{"compound": "monoclinic LuPO4", "space_group": "P21/c", "method": "PBE", "remark": "doubtful: it includes the strain energy of another functional's geometry", "formation energy per atom [eV per atom]": -2.84, "observed": "LuPO4 (I41/amd): formation enthalpy = -1956 kJ/mol (powder, 298.15 K, oxide-melt solution calorimetry)"}
{"compound": "RuAl2", "space_group": "P-3m1", "method": "r2SCAN", "formation energy per atom [eV per atom]": -0.32}